Simulation summary

We ran HSE06 on GdLuTi4Ir4 in P4/nmm (2 + 2 superlattice) (remark: doubtful: it includes the strain energy of another functional's geometry) and found that its energy of formation is -0.92 eV/atom.

We ran vdW-DF-cx on the Co-Ni-Ag compound Co4NiAg in Amm2 (remark: doubtful: it includes the strain energy of another functional's geometry) and found that its energy of formation is 0.24 eV/atom.

When NbW3 in Immm is calculated with MS0 (remark: doubtful: it includes the strain energy of another functional's geometry), the energy of formation is -0.07 eV/atom.

We ran r2SCAN on ordered YSn0.5Ge0.5 in C2/m (4 + 4 superlattice) and found that its energy of formation is -0.92 eV/atom.

When the Ba-Sr-Ag-Pd compound BaSrAg4Pd2 in C2/m (2 + 2 superlattice) is calculated with vdW-DF2 (remark: doubtful: it includes the strain energy of another functional's geometry), the energy of formation is -0.41 eV/atom.

We ran PBEsol on titanium carbide (Ti2C) in P-3m1 and found that its energy of formation is -0.66 eV/atom.

We ran HSE06 on indium gallium bismuth arsenide (InGaBiAs) in P-4m2 (2 + 2 superlattice) (remark: doubtful: it includes the strain energy of another functional's geometry) and found that its energy of formation is -0.16 eV/atom.

We ran r2SCAN+SOC on Sc3BiSbTe in P2/c (2 + 2 superlattice) (remark: doubtful: it includes the strain energy of another functional's geometry) and found that its energy of formation is -1.11 eV/atom.

We ran HSE06 on ordered Mg0.5Cd0.5Se in P4/mmm (remark: doubtful: it includes the strain energy of another functional's geometry) and found that its energy of formation is -0.98 eV/atom.

When the Rh-Cu-Ni compound Rh2Cu3Ni3 in Pmmn (2 + 2 superlattice) is calculated with PET-OMat-S (machine-learned potential), the energy of formation is 0.05 eV/atom.

We ran PBEsol on KHSO3 in P-1 and found that its energy of formation is -1.49 eV/atom.

We ran rSCAN on ordered Rb0.5K0.5O in Aem2 (1 + 1 superlattice) (remark: doubtful: it includes the strain energy of another functional's geometry) and found that its energy of formation is -1.16 eV/atom.

When the Mg-Zn-Al compound Mg2ZnAl2 in P2/m is calculated with PBEsol, the energy of formation is 0.03 eV/atom.

We ran MS-B86bl on iridium germanide (IrGe) in Pnma (remark: doubtful: it includes the strain energy of another functional's geometry) and found that its energy of formation is -0.33 eV/atom. Experiment gives IrGe (Pnma) a formation enthalpy of -66.2 kJ/mol (by direct synthesis calorimetry).

When ZnCdC2N4 in R-3m (2 + 2 superlattice) is calculated with rVV10, the energy of formation is -0.03 eV/atom.

We ran r2SCAN on Ba2BiSbO6 in Cm (2 + 2 superlattice) and found that its energy of formation is -2.24 eV/atom.

When Zr2Ta2Pt4SiGe3 in Pm (1 + 1 superlattice) is calculated with PET-OMAD-S (machine-learned potential), the energy of formation is -0.83 eV/atom.

We ran PBEsol on ZnCdAs4 in P2221 (2 + 2 superlattice) and found that its energy of formation is -0.04 eV/atom.

When Sc6SiGeS4 in Pmmm (1 + 1 superlattice) is calculated with PBEsol, the energy of formation is -1.64 eV/atom.

We ran r2SCAN+SOC on AgLaPdPtAl2 in P2/c (2 + 2 superlattice) and found that its energy of formation is -0.82 eV/atom.

When Ge2HfZrO6 in Pm (1 + 1 superlattice) is calculated with PBEsol, the energy of formation is -2.56 eV/atom.

We ran SCAN+rVV10 on tetragonal LaVO4 in I41/amd (remark: doubtful: it includes the strain energy of another functional's geometry) and found that its energy of formation is -3.39 eV/atom.

When the Sc-Hf-Tl-In compound Sc4Hf2TlIn in P4/mmm (3 + 3 superlattice) is calculated with PET-OMat-S (machine-learned potential), the energy of formation is -0.19 eV/atom.

When potassium oxide (KO) in Cmce is calculated with SevenNet-0 (machine-learned potential), the energy of formation is -1.09 eV/atom. Experimentally, it has a formation enthalpy of -494.1 kJ/mol for K2O2 (298.15 K).

We ran PBEsol on ruthenium arsenide (Ru3As2) in P-3m1 and found that its energy of formation is -0.08 eV/atom.

When A15 Nb3Ge in Pm-3n is calculated with LAK (remark: doubtful: it includes the strain energy of another functional's geometry), the energy of formation is -0.28 eV/atom.

We ran HSE06 on LaBrClI in Pm (1 + 1 superlattice) and found that its energy of formation is -2.25 eV/atom.

We ran r2SCAN+D4 on Na2Cu2BrClI2 in P3m1 (1 + 1 superlattice) (remark: doubtful: it includes the strain energy of another functional's geometry) and found that its energy of formation is -1.09 eV/atom.

When the Ta-Ni compound TaNi in Pmma is calculated with AM05, the energy of formation is -0.18 eV/atom.

When manganese palladium silicide (MnPd2Si) in Cmcm is calculated with r2SCAN (remark: doubtful: it includes the strain energy of another functional's geometry), the energy of formation is -0.57 eV/atom.

When zirconium niobium carbide (ZrNbC) in P-3m1 (2 + 2 superlattice) is calculated with PET-OMat-S (machine-learned potential), the energy of formation is -0.55 eV/atom.

We ran PBEsol on HfZrNi2Si4 in P4mm and found that its energy of formation is -0.73 eV/atom.